First-principles data

Compound	Symmetry	measured	Method	Cell volume per atom [Å3/atom]
MnSiN2	Cm, No. 8	MnSiN2 (Pna21): volume = 10.89 Å³/atom (diffraction)	SevenNet-0+D3(BJ) (machine-learned potential)	10.0